- MgZr3Ti2 (space group P4/mmm): SevenNet-l3i5 (machine-learned potential) energy of formation 0.0 eV/atom
- Ag2CuSiS4 (space group I-4), Sb_Cu defect, 1 in 4: r2SCAN meta-GGA density of states within about 0.4 eV of the Fermi level 0.464 states/eV per atom
- MnGaSn(001) slab (space group I4/mmm), 12.2 Å film: PBEsol+SOC surface energy 0.9 J/m2
- La5Ag4Cu (space group P4/mmm): BEEF-vdW theoretical band gap 0.0 eV
- La4InGa2 (space group R-3m): r2SCAN meta-GGA volume 30 Å³/atom
- MgCu2Zn4(0001) slab (space group R-3m), 6.2 Å film: PBEsol+D3(BJ) (remark: doubtful) density of states within about 0.2 eV of the Fermi level 0.384 states/eV per atom
- As2O3 (space group C2): r2SCAN+D3(BJ) theoretical widest gap near the Fermi level 3.751 eV, theoretical gap between filled and empty levels 3.751 eV; vs observed: As2O3 (monoclinic, P21/c): band gap = 4.0 eV
- TiAu2 (space group I4/mmm), Zr substituting for Au, 1 in 18: r2SCAN meta-GGA lattice constant a 3.442 Å, lattice constant c 8.689 Å, mean distance from the doped site to its 10 nearest neighbours 2.880 Å, change in volume per atom 1.701 %
- orthorhombic As1 B8 N3 P4 (space group No. 25), Zn-for-B substitution (site 1 of 6), x_Zn = 6.25%: GGA-PBEsol (remark: doubtful) net spin moment of the cell 0.319 μB, largest spin moment on one atom 0.031 μB
- Sc2PtSn(010) slab (space group P21/m), 6.6 Å film: r2SCAN+SOC density of states within about 0.2 eV of the Fermi level 0.506 states/eV per atom
- IrAg2Zn5 (space group C2/m), neutral Ag vacancy, 32-atom cell: r2SCAN meta-GGA mean outward shift of the defect site's first shell of neighbours -0.050 Å, largest shift of a host atom 0.095 Å
- Heusler-type Mn3Si, Ge_Si defect, 1 in 8: r2SCAN+rVV10 (remark: doubtful: the cells may be in different spin or electronic states, so their differences needn't come from the stated change) density of states within about 0.4 eV of the Fermi level 0.672 states/eV per atom, spin polarisation near the Fermi level 30.05 %, net spin moment of the cell 56.4 μB, largest spin moment on one atom 3.128 μB
- TaAg4 (space group I4/m): HSE06 hybrid DFT density of states within about 0.4 eV of the Fermi level 0.549 states/eV per atom
- B5P2As2Sb (space group R3m), neutral As vacancy (site 2 of 2), 30-atom cell: WC (remark: doubtful: the moment doesn't fit the electron count, so bands are partly filled on this k-mesh) theoretical gap between filled and empty levels 0.000 eV
- Ti5MoZn4 (space group P4/mmm), (110) surface, 6.7 Å film: HSE06 hybrid DFT density of states within about 0.2 eV of the Fermi level 0.628 states/eV per atom
- Hf2CBi(11-20) slab (space group P63/mmc), 3.4 Å film: AM05 density of states within about 0.2 eV of the Fermi level 0.353 states/eV per atom
- Zr2NbSe6 (space group C2/m): r2SCAN+D3(BJ) density of states within about 0.2 eV of the Fermi level 0.363 states/eV per atom
- Nb2Co3Zn2 (space group R-3m): BLYP net moment 0.1 μB/atom
- Sn2Si5Ge7 (space group P1), Si_Sn⁰ defect (site 1 of 2), 28-atom cell, from the pure elements: PET-OMat-S (machine-learned potential) defect formation energy -0.1 eV
- HgZn5S4Te2 (space group R3), Cl substituting for S (site 1 of 2), 1 in 8: DFT-LDA (remark: doubtful) net spin moment of the cell 0.000 μB, largest spin moment on one atom 0.000 μB
- Y3SbO6 (space group R-3): SevenNet-0 (machine-learned potential) energy of formation -2.9 eV/atom
- body-centered tetragonal In, Li_In defect, 1 in 32: TM density of states within about 0.4 eV of the Fermi level 0.434 states/eV per atom
- Ca6ZnGa (space group I4/mmm): GGA-PBEsol bulk modulus 25 GPa
- ScHfIr2(110) slab (space group P4/mmm), 11.0 Å film: r2SCAN+SOC density of states within about 0.2 eV of the Fermi level 0.678 states/eV per atom
- OsOCl2 (space group Immm), F_O defect, 1 in 9: mBEEF (remark: doubtful) density of states within about 0.4 eV of the Fermi level 0.251 states/eV per atom
- C38-type MnAlGe: rev-vdW-DF2 density of states within about 0.4 eV of the Fermi level 0.529 states/eV per atom, spin polarisation near the Fermi level -17.96 %, largest spin moment on one atom 2.081 μB; vs observed: ordered moment = 1.4 μB (powder, for Mn, neutron diffraction)
- HfNiGe(10-10) slab (space group P63mc), 7.0 Å film: r2SCAN meta-GGA surface energy 2.4 J/m2
- PbZrO3 (space group Imma), Ga_Pb defect, 1 in 8: GGA-PBEsol substitution energy 1.7 eV
- Fe8Co(110) slab (space group I4/mmm), 11.9 Å film: GGA-PBEsol theoretical band gap 0.0 eV
- Ba2YS3 (space group C2/m): GGA-PBEsol elastic Debye temperature 301.2 K
- La4H3FCl8 (space group Imm2): rVV10 volume 23 Å³/atom
- CaTaNb2O8 (space group Cm): r2SCAN meta-GGA energy of formation -3.0 eV/atom